## Bi2MgTiO6 (R3)
HSE06 results
volume: 12.6 Å³/atom

## Nb6AlTe (Pm-3)
r²SCAN results
volume: 17.9 Å³/atom

## RbPd2Sb2 (C2/m)
r²SCAN results
volume: 28.7 Å³/atom

## V5CN4 (R3m)
r²SCAN results
volume: 8.6 Å³/atom

## Zr2Te3Br (R3m)
rev-vdW-DF2 results
volume: 29.1 Å³/atom

## ThIrPd2 (P4/mmm)
r²SCAN results
volume: 18.1 Å³/atom

## Au4Zn3Al5 (P-42m)
r²SCAN results
volume: 18.1 Å³/atom

## LiBiO2 (P21/m)
r²SCAN+rVV10 results
volume: 13.9 Å³/atom
experiment: LiBiO2 (Ibam): volume = 14.51 Å³/atom (diffraction)

## BaBiPo8 (I4mm)
r²SCAN+rVV10 results
volume: 38.5 Å³/atom

## Sb(NH2)S (Immm)
optB86b-vdW results
volume: 15.1 Å³/atom

## KTlSe (P213)
r²SCAN results
volume: 36.1 Å³/atom

## MgAu2Sn2 (P-4m2)
r²SCAN results
volume: 25.5 Å³/atom

## CuTlGa3 (P4/nmm)
r²SCAN results
volume: 19.9 Å³/atom

## WMoS4 (Pmm2)
r²SCAN+D4 results
volume: 19.9 Å³/atom

## CdGeSeBr2 (Cmcm)
r²SCAN results
volume: 30.1 Å³/atom

## HfMoC2 (R-3m)
r²SCAN results
volume: 11.3 Å³/atom

## MgSnF6 (R-3)
r²SCAN+rVV10 results
volume: 12.7 Å³/atom

## NaAuSn (Pnma)
r²SCAN results
volume: 23.3 Å³/atom
experiment: volume = 22.83 Å³/atom (diffraction)

## MgTa3H4 (P2/m)
r²SCAN results
volume: 10.6 Å³/atom

## Tl2Ba2O3 (R-3m)
r²SCAN results
volume: 22.6 Å³/atom

## AgOsO3 (Fd-3m)
PBEsol results
volume: 12.9 Å³/atom

## RbBaOF (P4/mmm)
r²SCAN+rVV10 results
volume: 21.2 Å³/atom

## ZnGeAsP (I212121)
r²SCAN results
volume: 21.2 Å³/atom

## Li4TiO4 (Cmcm)
r²SCAN results
volume: 9.9 Å³/atom